Formula & Space group & Case & Theory & Remark & Result & expt. \\
\hline
InNbO4 (indium niobate) & P-1, no. 2 & - & HSE06 & - & computed band gap 4.2 eV & - \\
LiSnNO & Pmmn, no. 59 & - & MACE-MPA-0 (machine-learned potential) & - & mean atomic volume 11 Å^3/atom & - \\
Y2NBi & P4/nmm, no. 129 & - & PBEsol & - & mean density of states in a window of roughly ±0.2 eV centred on EF 0.118 states/eV per atom & - \\
RbKC2 (rubidium potassium carbide) & Cc, no. 9 & - & PBEsol+D3 & - & computed band gap 3.5 eV & - \\
Mg2TaS3 (magnesium tantalum sulfide) & P-3m1, no. 164 & - & r²SCAN & - & bulk elastic modulus 109 GPa & - \\
ScGaInAlN4 & Pm & - & PET-OMat-S (machine-learned potential) & - & Hill shear modulus 67.80 GPa; Young's modulus E in the Hill approximation 176.7 GPa; isotropic Poisson ratio (VRH) 0.303; longitudinal sound velocity vl (polycrystalline) 6.969 km s⁻¹; S-wave velocity of the polycrystalline material 3.705 km s⁻¹; Debye temperature from elastic constants 522.4 K & - \\
Pt5Ga3 & Pbam & -1% uniaxial strain along [001] & r²SCAN & - & lattice parameter along the a axis 5.552 Å; b-axis length 10.97 Å; unit-cell parameter c 3.906 Å; theoretical density 16.54 g/cc; mean nearest-neighbour distance 2.575 Å; shortest Ga nearest-neighbour distance 2.541 Å & - \\
B2 PdIn & - & - & HSE06 & - & E_form -0.7 eV atom⁻¹ & formation enthalpy = -0.6364 eV/atom (powder, 320 K, liquid-tin solution calorimetry) \\
MgS (magnesium sulfide) & P63mc, no. 186 & - & HSE06@PBE & - & computed band gap 4.5 eV & - \\
O & P42/mnm & at 4.5 GPa & rVV10 & doubtful: two programs disagree under rVV10 & mean atomic volume 13 Å^3/atom & - \\
C2MgN2Se2 & P21/c, no. 14 & P = 4.5 GPa & HSE06+D3 & - & longest C bond length in the first coordination shell 1.162 Å; ΔV/V0 -20.48 % & - \\
NbCuCo intermetallic & P63/mmc, no. 194 & - & AM05 & - & E_form 0.0 eV atom⁻¹ & - \\